K2PtS2 (Immm): calculated and measured properties

Volume. Measurements give 23.82 Å³/atom (diffraction). Calculations give 23.79 Å³/atom with WC, 24.16 Å³/atom with r²SCAN, 25 Å³/atom with PET-OMat-S (machine-learned potential), 24.5 Å³/atom with LAK, 23.4 Å³/atom with MACE-MPA-0+D3(BJ) (machine-learned potential), 23.59 Å³/atom with PET-OMAD-S (machine-learned potential), 24.97 Å³/atom with PBE, 24.41 Å³/atom with HSE06, 22.38 Å³/atom with LDA, 23.61 Å³/atom with PBEsol, 23.62 Å³/atom with r²SCAN+rVV10, 23.51 Å³/atom with HSEsol, 24.31 Å³/atom with HSE12s+SOC and 24.04 Å³/atom with rev-vdW-DF2.